formula & space group & case & experiment & functional & remark & result \\
\hline
lanthanum vanadium oxide LaVO3 & Pnma, No. 62 & - & a = 7.842 Å (perovskite, doubled cubic or pseudocubic cell, 8 ABX3 formulas, on the paper's own axes) & DFT (r2SCAN) & not the ground state; doubtful: the cells may differ in a second way, such as a distortion that only some of them made, so their differences needn't come from the stated change & lattice constant a 5.467 Å; lattice constant b 7.974 Å \\
AgZnBi intermetallic & C2/m, No. 12 & - & - & DFT (r2SCAN) & - & lattice constant a 8.064 Å; lattice constant b 4.608 Å; lattice constant c 8.107 Å \\
Ag2GaGeTe4 & I-4, No. 82 & Fe_{Ga}, 1 in 4 & - & DFT (r2SCAN) & - & lattice constant a 6.380 Å; lattice constant c 12.31 Å; mean distance from the doped site to its 4 nearest neighbours 2.570 Å; change in volume per atom -1.716 % \\
calcium nickel indium antimonide Ca2Ni4InSb3 & C222, No. 21 & Sr_{Ca}, 1 in 6 & - & DFT (r2SCAN) & - & lattice constant a 6.173 Å; lattice constant b 6.179 Å; lattice constant c 10.29 Å; mean distance from the doped site to its 16 nearest neighbours 3.372 Å; change in volume per atom 0.875 % \\
In3Al2P4As & Imm2, No. 44 & - & - & hybrid DFT (HSE06) & - & lattice constant a 4.069 Å; lattice constant b 4.079 Å; lattice constant c 28.86 Å; density 4.140 g/cm³; mean distance to the nearest neighbour 2.463 Å; shortest distance between two atoms 2.402 Å \\
magnesium cadmium telluride MgCd7Te8 & R3m, No. 160 & - & - & DFT (r2SCAN) & - & lattice constant a 4.631 Å; lattice constant c 90.64 Å \\
ilmenite-type ZnGeO3 & R-3 & As substituting for Zn, 1 in 8 & - & DFT (r2SCAN) & - & lattice constant a 4.998 Å; lattice constant c 14.24 Å; mean distance from the doped site to its 3 nearest neighbours 1.899 Å; change in volume per atom 4.137 % \\
MnFe2Co2 intermetallic & P3m1, No. 156 & Ga_{Fe} (next to 9 Fe and 3 Mn), 6.25% Ga & - & DFT (r2SCAN) & - & lattice constant a 2.565 Å; lattice constant c 21.19 Å; mean distance from the doped site to its 12 nearest neighbours 2.613 Å; change in volume per atom 0.067 % \\
CsZnAs & P4/nmm & - & - & DFT (PBEsol) & - & lattice constant a 4.370 Å; lattice constant c 8.674 Å; density 5.477 g/cm³; mean distance to the nearest neighbour 2.885 Å; mean distance from Zn to its 4 nearest neighbours 2.597 Å \\
wolframite InTaO4 & P2/c & Y substituting for Ta, 1 in 4 & - & hybrid DFT (HSE06) & - & lattice constant a 4.822 Å; lattice constant b 5.911 Å; lattice constant c 5.319 Å; mean distance from the doped site to its 6 nearest neighbours 2.214 Å; change in volume per atom 4.719 % \\
indium aluminum sulfide InAlS3 & Cmc2_1, No. 36 & - & - & HSE06+D3 & - & lattice constant a 3.754 Å; lattice constant b 19.55 Å; lattice constant c 6.127 Å; density 3.515 g/cm³; mean distance to the nearest neighbour 2.306 Å; mean spacing of the layers 9.774 Å \\
tantalum vanadium germanide Ta4VGe3 & C2/c, No. 15 & - & - & DFT (r2SCAN) & - & lattice constant a 11.23 Å; lattice constant b 10.06 Å; lattice constant c 5.005 Å \\
UAsSb & P4/nmm, No. 129 & Sc_{U}, 1 in 8 & - & DFT (PBEsol) & - & lattice constant a 4.077 Å; lattice constant c 8.170 Å; mean distance from the doped site to its 9 nearest neighbours 3.029 Å; change in volume per atom -0.643 % \\
Ca4Sb2N & I4/mmm, No. 139 & - & - & DFT (r2SCAN) & - & lattice constant a 4.780 Å; lattice constant c 15.99 Å; density 3.797 g/cm³; mean distance to the nearest neighbour 2.665 Å; shortest distance between two atoms 2.390 Å \\
thortveitite-type In2Si2O7 & - & Zr_{In}, 1 in 8 & - & DFT (r2SCAN) & - & lattice constant a 6.706 Å; lattice constant b 8.676 Å; lattice constant c 4.701 Å; mean distance from the doped site to its 6 nearest neighbours 2.115 Å; change in volume per atom 1.133 % \\
MgPd2Ga intermetallic & P6_3/mmc, No. 194 & Sn_{Ga}, 1 in 8 & - & DFT (r2SCAN) & - & lattice constant a 4.301 Å; lattice constant c 8.373 Å; mean distance from the doped site to its 6 nearest neighbours 2.643 Å; change in volume per atom 1.311 % \\
CoTcCl6 & P-31m & - & - & r²SCAN+rVV10 & - & lattice constant a 6.101 Å; lattice constant c 5.859 Å \\
yttrium hafnium nitride Y4HfN5 & I4/m, No. 87 & - & - & DFT (r2SCAN) & - & lattice constant a 7.600 Å; lattice constant c 4.808 Å; density 7.225 g/cm³; mean distance to the nearest neighbour 2.336 Å; shortest distance between two atoms 2.273 Å \\
Mn7Fe intermetallic & Fm-3m, No. 225 & vanadium incorporated on the Mn sublattice (next to 12 Mn), 1 in 28 & - & DFT (PBEsol) & - & lattice constant a 6.935 Å; mean distance from the doped site to its 12 nearest neighbours 2.506 Å; change in volume per atom 0.748 % \\
C15 ScIr2 & - & Lu_{Sc}, 1 in 8 & - & DFT (r2SCAN) & - & lattice constant a 7.387 Å; mean distance from the doped site to its 16 nearest neighbours 3.116 Å; change in volume per atom 0.563 % \\
double perovskite Cs2NaLaCl6 & - & Br_{Cl}, 1 in 18 & - & DFT (r2SCAN) & - & lattice constant a 11.02 Å; mean distance from the doped site to its 2 nearest neighbours 2.883 Å; change in volume per atom 0.964 % \\
Y5Ga2Sn intermetallic & Fmmm, No. 69 & Sb_{Sn}, 1 in 4 & - & DFT (r2SCAN) & - & lattice constant a 11.16 Å; lattice constant b 11.18 Å; lattice constant c 13.66 Å; mean distance from the doped site to its 10 nearest neighbours 3.348 Å; change in volume per atom -0.190 % \\
Y3MnAu5 intermetallic & R-3, No. 148 & - & a = 8.49, c = 18.144 Å (293 K, diffraction) & DFT (PBEsol) & - & lattice constant a 8.405 Å; lattice constant c 17.97 Å \\
iridium nickel silver oxide IrNi2AgO6 & R3, No. 146 & Co_{Ni} (3-fold site), 25% Co & - & DFT (r2SCAN) & doubtful & lattice constant a 5.143 Å; lattice constant c 13.93 Å; mean distance from the doped site to its 3 nearest neighbours 1.954 Å; change in volume per atom 0.205 % \\